Simulation summary

Calculations on the cubic ZnS(110)/tetragonal ZnP2(001) heterojunction with r2SCAN+rVV10 with HSE06 band edges yield a hole barrier from ZnS into ZnP2 of -0.964 eV and an electron barrier from ZnP2 into ZnS of 0.315 eV.
Calculations on P63/mmc Ti(0001) on F-43m AlSb(100), fit 4 with r2SCAN+rVV10 (remark: this method failed a lab check: work of separation) yield a separation work of 2.59 J/m2.
Calculations on In0.8125Ga0.1875As0.6875P0.3125/In0.25Al0.75As (substrate: InP(001)) with HSE06 with spin–orbit coupling yield an electron barrier from In0.8125Ga0.1875As0.6875P0.3125 into In0.25Al0.75As of 0.780 eV, a hole barrier from In0.8125Ga0.1875As0.6875P0.3125 into In0.25Al0.75As of 0.245 eV, a calculated bandgap of In0.8125Ga0.1875As0.6875P0.3125 of 0.728 eV and a calculated bandgap of In0.25Al0.75As of 1.75 eV.
Calculations on the (1-20) surface of NbW9 in P-1 with r2SCAN yield a surface energy σ of 3.45 J/m2.
With r2SCAN+rVV10 with HSE06 band edges, we obtain for Pnma BaCl2(101) on Pnma SrCaGe(101), fit 3 a hole barrier from BaCl2 into SrCaGe of -4.26 eV and an electron barrier from SrCaGe into BaCl2 of 1.13 eV.
Calculations on the rhombohedral LiTaO3(11-20)/cubic LaAlO3(110) heterojunction with r2SCAN+rVV10 with HSE06 band edges yield a hole barrier from LiTaO3 into LaAlO3 of -0.468 eV and an electron barrier from LaAlO3 into LiTaO3 of -0.0933 eV.
With r2SCAN+rVV10, we obtain for W(110) on Ta2O5(100) (B-type pentoxide structure) (remark: this method failed a lab check: a work of adhesion's change between two substrates) an ideal work of separation (W_sep) of 1.97 J/m2, an adhesion energy Wad (capped at twice the metal's surface energy) of 1.97 J/m2 and an equilibrium wetting angle θeq of 120 °.
Calculations on olivine-type Ca2SnS4 (partner: Ag(111)) with r2SCAN+rVV10 yield a work of adhesion to Ag(111) (r2SCAN+rVV10) of 0.66 J/m2.
Calculations on the rhombohedral Bi3Se4(0001)/cubic PbF2(111) interface with r2SCAN+rVV10 with HSE06 band edges (remark: this method failed a lab check: a barrier's change between two metals on one substrate) yield a Schottky barrier to the conduction band of 2.26 eV and a Schottky barrier to the valence band of 3.17 eV.
With r2SCAN, we obtain for FeNi3Si8 in Pm-3m, #221 a heat of formation of -0.36 eV atom⁻¹.
When Zr2Co (I4/mcm) is measured, the volume is 18.62 Å³/atom (diffraction). With r2SCAN, we obtain for Zr2Co in I4/mcm a volume of 18.6 Å³ per atom.
Calculations on the SiO2(100) [P4_12_12]/cubic C(110) heterojunction, coincidence cell 3 with r2SCAN+rVV10 with HSE06 band edges yield a hole barrier from SiO2 into C of -2.04 eV and an electron barrier from C into SiO2 of 0.215 eV.
With r2SCAN with HSE06 band edges, we obtain for ErAs on CdS(10-10) (remark: this method failed a lab check: a barrier's change between two contacts on one III–V crystal; this method failed a lab check: a barrier's change between two nitrides or other such compounds on Si or Ge; 4f levels left out) a Schottky barrier to the conduction band of 0.868 eV and a Schottky barrier to the valence band of 1.30 eV.
Calculations on CdIn3GeN5 in C222_1, #20 with an estimate of the branch point (r2SCAN) yield a branch-point energy relative to the valence band maximum of 1.30 eV.
Calculations on face-centered cubic Pt(110) grown on cubic La2Hf2O7(110) with r2SCAN+rVV10 (remark: this method failed a lab check: work of separation) yield a separation work of 1.25 J/m2.
Calculations on orthorhombic SrSi6N8(010) grown on trigonal SiO2(10-10) with r2SCAN+rVV10 yield a minimum distance across the interface d_min of 1.64 Å.